{"compound": "double perovskite lanthanum magnesium titanate", "method": "HSE06", "calculated E_gap [eV]": 5.01}
{"compound": "CsSbS2", "space_group": "P21/c", "method": "PBE+D3", "E_form [eV atom⁻¹]": -0.78}
{"compound": "antiferroelectric orthorhombic sodium metaniobate", "space_group": "Pbcm, No. 57", "expt.": "formation enthalpy -1315.9 kJ/mol, or -2.7277 eV/atom (298 K)", "method": "optB86b-vdW", "E_form [eV atom⁻¹]": -2.67}
{"compound": "orthorhombic TmAu3", "space_group": "Pmmn, No. 59", "method": "PBE", "E_form [eV atom⁻¹]": -0.74}
{"compound": "magnetite (triiron tetraoxide)", "expt.": "highest zone-centre phonon 667 cm⁻¹ (magnetite (inverse spinel), micro-Raman)", "method": "PBE+D3", "remark": "D3 may have made this false; without LO-TO splitting", "highest optical phonon frequency at Γ [cm^-1]": 616}
{"compound": "rutile magnesium difluoride", "expt.": "C33 204.9 GPa (single crystal, 300 K), C44 55.2 GPa (single crystal, 298 K, ultrasonic pulse), C66 96 GPa (single crystal)", "method": "SCAN", "second-order elastic constant C33 [GPa]": 217, "second-order elastic constant C44 [GPa]": 58.9, "second-order elastic constant C66 [GPa]": 106}
{"compound": "tetragonal Na2MnGe2Se6", "space_group": "I4/mcm, No. 140", "expt.": "volume 26.19 Å³/atom (153 K, diffraction)", "method": "PBE+U", "atomic volume [Å³ per atom]": 28.1}
{"compound": "orthorhombic Sr2(VO)3(SeO3)5", "space_group": "Pnma, No. 62", "method": "r2SCAN0", "calculated E_gap [eV]": 5.33}
{"compound": "K2FeGe3Se8", "space_group": "P21", "method": "LDA", "lattice parameter a [Å]": 7.262, "length of lattice vector b [Å]": 11.717, "cell length c [Å]": 17.185, "unit cell parameter beta [°]": 96.11}
{"compound": "monoclinic In4(P2S6)3", "space_group": "P2_1/c, No. 14", "system": "using the r2SCAN-rVV10 relaxed structure", "method": "HISS", "calculated direct gap Eg^dir [eV]": 3.13}
{"compound": "zincblende gallium monophosphide", "space_group": "F-43m, No. 216", "system": "at the r²SCAN equilibrium geometry", "expt.": "refractive index 3.31 (typical value)", "method": "r2SCAN with independent particles and r2SCAN's gap, at 589 nm", "refractive index (RI)": 3.47, "optical anisotropy Δn": 0.000}
{"compound": "chalcopyrite copper iron disulfide", "expt.": "ordered moment 3.9 μB (chalcopyrite, for Fe)", "method": "HSEsol", "Fe spin moment [μB]": 3.63}
{"compound": "B2 zirconium cobalt", "method": "BLYP", "magnetic moment per atom [Bohr magnetons per atom]": 0.47}
{"compound": "chalcopyrite AgInSe2", "space_group": "I-42d", "expt.": "band gap 1.24 eV (chalcopyrite, 300 K)", "method": "r2SCANh", "calculated E_gap [eV]": 0.97}
{"compound": "monoclinic molybdenum(IV) oxide", "space_group": "P2_1/c, No. 14", "method": "AM05", "Mo spin moment [μB]": 0.00}
{"compound": "ErPt3", "space_group": "Pm-3m", "expt.": "volume 16.63 Å³/atom (diffraction)", "method": "r2SCANh", "atomic volume [Å³ per atom]": 16.7}